Computed values

formula; space group; measured; method; calculated band gap E_g [eV]
Ba₂Y₂O₅; C2/m, no. 12; -; PBEsol; 2.86
δ′-niobium mononitride; P6₃/mmc, no. 194; NbN (Fm-3m): band gap = 0 eV (a metal, no gap); HSE06; 0.00